formula & space group & case & functional & volume per atom [Å^3/atom] & measured \\
\hline
AlBAs₂ & R3m, #160 & uniaxial strain ∥ [11̄00]: +1.2% & PET-MAD-S 1.6 (machine-learned potential) & 18 & - \\
TaK₂SbO₆ & P4/mmm, #123 & - & r2SCAN meta-GGA & 13 & - \\
ordered GaP₀.₅As₀.₅ & Cm, #8 & - & DFT (PBE) & 22 & - \\
zinc-blende CdSe & F4̄3m, #216 & - & PBE+D3(BJ) & 29 & CdSe (P63mc): volume = 28.05 Å³/atom (diffraction) \\
AuAlSeTe & P3m1 & at 2 GPa & SevenNet-0 (machine-learned potential) & 28 & - \\
Ga₂ZnS₄ & Ama2, #40 & - & PBE+D4 & 20 & - \\
GeSi₂N₄ & Pm, #6 & (100) in-plane biaxial strain of -3.6% & DFT-LDA & 10 & - \\
Cu3In2GaO6 & C2/m & - & DFT (PBEsol) & 13 & - \\
MoNbCSi & P3m1, #156 & - & DFT (PBE) & 13 & - \\
Sn2SSe & P4/mmm & - & DFT (PBEsol) & 25 & - \\
Hf2ZrC3 & P2/m & - & DFT (PBE) & 13 & - \\
Ru2N & R-3m & - & r2SCAN meta-GGA & 11 & - \\
ScBN2 & P3m1 & - & MACE-MPA-0 (machine-learned potential) & 10 & - \\
SnZrMg₄O₈ & P2/m, #10 & (001) in-plane biaxial strain of +4.5% & MACE-MPA-0+D3(BJ) (machine-learned potential) & 12 & - \\
Mg₂PCl & P4̄m2, #115 & - & PET-OMat-S (machine-learned potential) & 28 & - \\
rock-salt SnSb & Fm-3m & - & SCAN & 29 & volume = 28.79 Å³/atom (diffraction) \\